When AlSi12C12NH in P3m1 is calculated with r2SCAN+rVV10, the V/N is 10.3 A^3/atom. When InAlSi2Se4S2 in P1 is calculated with r2SCAN+rVV10, the V/N is 24.7 A^3/atom. When W12O35S in P4mm is calculated with DFT-HSE06, the V/N is 14.8 A^3/atom. When SiB12C2 in Cm is calculated with DFT-r2SCAN, the V/N is 8.0 A^3/atom. When Ca5Ir2ICl in I4/mcm is calculated with DFT-r2SCAN, the V/N is 27.4 A^3/atom. We ran DFT-r2SCAN on HfAuIn in P63mc and found that its V/N is 20.7 A^3/atom. When Ca4V9C19 in Cmmm is calculated with DFT-r2SCAN, the V/N is 11.2 A^3/atom. We ran DFT-r2SCAN on Ni4GeSi in Pmn21 and found that its V/N is 11.1 A^3/atom. We ran DFT-HSE06 on Bi12RhTa2TcO28 in P1 and found that its V/N is 14.9 A^3/atom. When Ti2Re2AlC3 in P63/mmc is calculated with DFT-r2SCAN, the V/N is 11.3 A^3/atom. When Mo19FeSi40 in C222 is calculated with DFT-r2SCAN, the V/N is 13.3 A^3/atom. We ran DFT-r2SCAN on ZnTi3N4 in R3m and found that its V/N is 10.0 A^3/atom. We ran r2SCAN+rVV10 on Sr2CuSi in R3m and found that its V/N is 31.3 A^3/atom. When CsScHf3Se8 in P-3m1 is calculated with r2SCAN+rVV10, the V/N is 33.9 A^3/atom. When Ba4Sr5Mn8TiO27 in R3m is calculated with DFT-r2SCAN, the V/N is 12.9 A^3/atom. When r-BN in R3m is calculated with DFT-r2SCAN, the V/N is 9.3 A^3/atom. Experiment gives BN (F-43m) a volume of 5.91 Å³/atom (diffraction). We ran r2SCAN+rVV10 on Ga3GeTe2 in R3m and found that its V/N is 27.6 A^3/atom. When RbLiO in P63/mmc is calculated with DFT-HSE06, the V/N is 15.3 A^3/atom. Experimentally, RbLiO (Pnma) has a volume of 17.11 Å³/atom (diffraction). When CsIr2Al9 in P6/mmm is calculated with DFT-r2SCAN, the V/N is 19.8 A^3/atom. When K12Cd6Te11 in P1 is calculated with DFT-r2SCAN, the V/N is 39.4 A^3/atom. We ran r2SCAN+rVV10 on Rb2RuBr6 in Fm-3m and found that its V/N is 30.7 A^3/atom. We ran r2SCAN+U+rVV10 on Mn4(As3O6)(OH)5 in P-1 and found that its V/N is 12.0 A^3/atom. When Ca5Mn11BeZnP12 in P1 is calculated with DFT-r2SCAN, the V/N is 19.0 A^3/atom. We ran DFT-r2SCAN on Co3SeS5 in P21 and found that its V/N is 14.7 A^3/atom. We ran DFT-r2SCAN on Mn3InB in Pm-3m and found that its V/N is 14.3 A^3/atom. When NaSbO3 in C2/m (spin-paired calculation) is calculated with DFT-r2SCAN, the V/N is 13.6 A^3/atom. Experimentally, NaSbO3 (R-3) has a volume of 12.92 Å³/atom (diffraction). When Cu4Ti3O8 in R-3m is calculated with DFT-HSE06, the V/N is 11.8 A^3/atom. We ran DFT-r2SCAN on NiIr3Si4 in P21/m and found that its V/N is 13.8 A^3/atom. We ran DFT-r2SCAN on pyrite-type ReN2 and found that its V/N is 9.9 A^3/atom. When SrGeOSe2 in P212121 is calculated with r2SCAN+rVV10, the V/N is 25.3 A^3/atom. When Ti4V5 in I4/mmm is calculated with DFT-PBEsol, the V/N is 14.4 A^3/atom. We ran r2SCANh on Ca6Cu6BiSbP4 in P-6 and found that its V/N is 20.3 A^3/atom.